Computed values

We ran GGA-PBEsol on Zr<sub>5</sub>Ge<sub>3</sub> in No. 193 (at 3 GPa) and found that its near-Fermi-level density of states (DOS, window half-width ≈ 0.4 eV) is 0.521 states/eV per atom.
When Ru<sub>7</sub>Ni in No. 225 is calculated with GGA-PBEsol, the v<sub>L</sub> (polycrystal) is 6.932 km/s, the S-wave velocity of the polycrystalline material is 3.975 km/s and the Debye temperature from elastic constants is 558.3 K.
We ran LDA on C<sub>7</sub>H<sub>10</sub>O<sub>5</sub> in No. 4 (at 3 GPa) and found that its electron band mass is 3.77 m0.
When Cu2InSn in Amm2 is calculated with GGA-PBEsol, the v<sub>L</sub> (polycrystal) is 3.980 km/s, the S-wave velocity of the polycrystalline material is 2.015 km/s and the Debye temperature from elastic constants is 259.3 K.
When Zr<sub>3</sub>Ir in No. 223 is calculated with GGA-PBEsol, the calculated energy gap is 0.00 eV. Measurements on Zr3Ir (I-42m) find a band gap of 0 eV (a metal, no gap).
We ran MACE-MPA-0 (machine-learned potential) on GeSiO<sub>4</sub> in No. 8 (Cm order with 50% unlike pairs) and found that its average volume per atom is 19.3 Å³/atom.
When bismuthinite (bismuth trisulfide) in No. 62 (at 2 GPa) is calculated with r2SCAN+D3(BJ), the average volume per atom is 23.8 Å³/atom. In experiments on Bi2S3 (Pnma) at ambient pressure, the volume is 25.11 Å³/atom (diffraction).
We ran r²SCAN on Hf<sub>3</sub>SnC<sub>4</sub> in No. 6 and found that its average distance from the Hf site to its first coordination shell is 2.202 angstrom.
When VCoGe<sub>2</sub> in No. 129 (+0.5% biaxial strain in the (001) plane) is calculated with SevenNet-l3i5 (machine-learned potential), the average volume per atom is 14.2 Å³/atom.
When La<sub>2</sub>Ni<sub>3</sub>MnGa<sub>4</sub> in No. 115 is calculated with MS-B86bl, the magnetic moment is 0.33 Bohr magnetons per atom.
We ran HSE06 on Rb2Au6SnSi in R3m (remark: doubtful: the gap is so narrow that the bands may be crossed or inverted) and found that its calculated energy gap is 0.14 eV.
When InGa7Se7S in P3m1 (at 6 GPa) is calculated with r2SCAN+D3(BJ), the volume change is -11.76 %.